3C-silicon carbide (F-43m, No. 216), uniaxial strain ∥ [110]: -2.4%; DFT-r2SCAN; volume: 10.2 Å³/atom; vs observed: unstrained SiC (F-43m): volume = 10.35 Å³/atom (diffraction)
AlB2N2P (P3m1, No. 156), +1.5% equibiaxial strain in (0001); DFT-r2SCAN; volume: 9.8 Å³/atom